## rock-salt LaSe (Fm-3m)
GGA-PBEsol results
lattice constant a: 6.019 Å
lab value: a = 6.048 Å (diffraction)

## perovskite TiYO3
PBE0 results
lattice constant a: 5.700 Å
lattice constant b: 7.590 Å
lattice constant c: 5.318 Å
lab value: a = 5.679 Å (293 K, diffraction, on the paper's own axes)

## A15 IrCr3
rev-vdW-DF2 results
lattice constant a: 4.635 Å
lab value: a = 4.685 Å (diffraction)

## Au2Y (No. 139)
GGA-PBEsol results
lattice constant a: 3.683 Å
lattice constant c: 8.938 Å
lab value: a = 3.691, c = 8.959 Å (MoSi2 type)